Computed values

With PBE, we obtain for the (010) facet of Ti2CoPtSi2 (titanium cobalt platinum silicide) in P2_1/m, #11 (film thickness 7.4 Å) a work function of 4.31 eV.
Calculations on a 2D form of SbGaSe2Te in R3m, #160 (2-layer slab) with PBE+D3(BJ) (remark: doubtful) yield a work function of 4.15 eV.
Calculations on the (10-11) facet of Ba2N (barium nitride) in R-3m, #166 (film thickness 10.1 Å) with AM05 yield a work function of 0.20 eV.
Calculations on intermetallic PtCu5(010) in Cmmm, #65 (film thickness 5.4 Å) with PBEsol (remark: doubtful) yield a work function of 4.70 eV.
With PBEsol, we obtain for TiGeSi(010) in Fdd2, #43 (film thickness 4.3 Å) a work function of 4.21 eV.
Calculations on WMoGe2Si2(010) in Amm2, #38 (film thickness 9.3 Å) with revPBE yield a work function of 4.20 eV.
Calculations on MnP-type PdSi(001) in Pnma, #62 (film thickness 18.3 Å) with PBE yield a work function of 4.58 eV.
Calculations on a (111) film of GdPt3 (about 9 Å thick) with rVV10+U yield a work function of 4.48 eV.
Calculations on intermetallic Ni3Al4(001) in C2/m, #12 (film thickness 9.1 Å) with LDA yield a work function of 4.39 eV.
With PBE, we obtain for intermetallic AlMo(100) in Cmmm, #65 (film thickness 9.9 Å) a work function of 3.94 eV.
With PBE, we obtain for Ta2AsP(010) in Imm2, #44 (film thickness 8.5 Å) a work function of 4.70 eV.
Calculations on the (010) facet of FeB4 (iron boride) in Pnnm, #58 (film thickness 10.5 Å) with r2SCAN yield a work function of 5.86 eV.
With PBEsol, we obtain for the (110) surface of rock-salt InN in Fm-3m (9.8 Å film) a work function of 4.49 eV.
With rev-vdW-DF2, we obtain for a sheet of Pt3Te2 in I4/mmm (4 layers) a work function of 3.46 eV.
With PBE, we obtain for PbSiC2(11-20) in P3m1, #156 (film thickness 5.1 Å) (remark: doubtful) a work function of 4.75 eV.
With PBEsol, we obtain for MoSi2-type Hf2Cu(110) in I4/mmm, #139 (film thickness 11.0 Å) a work function of 4.06 eV.
Calculations on a (100) thin film of WMoSi4 (tungsten molybdenum silicide) (~8 Å thick ({001} of the parent tetragonal lattice), outermost Si replaced by As) with optB86b-vdW yield a work function of 4.94 eV.
Calculations on a 2D form of Ti4S4Te3Se with PBE (remark: doubtful) yield a work function of 5.11 eV.
Calculations on the (010) facet of PdSe2 (palladium selenide) in Pa-3, #205 (film thickness 12.5 Å) with PBEsol yield a work function of 4.91 eV. In the lab, PdSe2 (puckered pentagonal layered, Pbca) shows a work function of 4.88 eV (film, 20 layers, Kelvin probe force microscopy).
With r2SCAN, we obtain for a 2D form of Fe3NiS4 (iron nickel sulfide) (remark: doubtful) a work function of 4.65 eV.
Calculations on the (100) facet of Co2ZrSi2 (cobalt zirconium silicide) in I4/mmm, #139 (film thickness 3.7 Å) with vdW-DF-cx yield a work function of 4.44 eV.
With rVV10, we obtain for a 2D form of Ti2PbBiO6 (titanium lead bismuth oxide) in R3, #146 (layer count 1) a work function of 2.38 eV.
Calculations on the (101) facet of Re2B (rhenium boride) in I4/mcm, #140 (film thickness 5.2 Å) with LDA yield a work function of 5.05 eV.
Calculations on the (010) facet of Ti2NbN3 (titanium niobium nitride) in Immm, #71 (film thickness 6.5 Å) with LDA yield a work function of 3.39 eV.
Calculations on a 2D form of SrZrTe6 (strontium zirconium telluride) in Amm2, #38 (layer count 1) with vdW-DF-C09 (remark: doubtful) yield a work function of 4.55 eV.
Calculations on the (100) facet of RuNiGe2 (ruthenium nickel germanide) in P2_1, #4 (film thickness 14.3 Å) with PBE yield a work function of 4.40 eV.
With LDA, we obtain for the (001) facet of TaGaAs (tantalum gallium arsenide) in C2, #5 (film thickness 11.3 Å) a work function of 4.29 eV.
Calculations on GaBP2(100) in P-4m2, #115 (film thickness 12.3 Å) with PBE yield a work function of 4.78 eV.
With PBE, we obtain for intermetallic RuCo(10-10) in P-3m1, #164 (film thickness 9.2 Å) a work function of 4.73 eV.
With r2SCAN, we obtain for the (100) facet of CeNi2Ge2 (cerium nickel germanide) in I4/mmm, #139 (film thickness 8.2 Å) a work function of 3.98 eV.
With RPBE, we obtain for the (10-10) surface of hcp Zn in P63/mmc (9.1 Å film) a work function of 4.12 eV. Experiment gives Zn (P63/mmc) a work function of 4.3 eV (approximate value, photoelectric).
With r2SCAN, we obtain for α-Y(10-10) (film thickness 18.7 Å) a work function of 3.38 eV. Experiment gives Y (hcp, P63/mmc) a work function of 3.1 eV (polycrystal).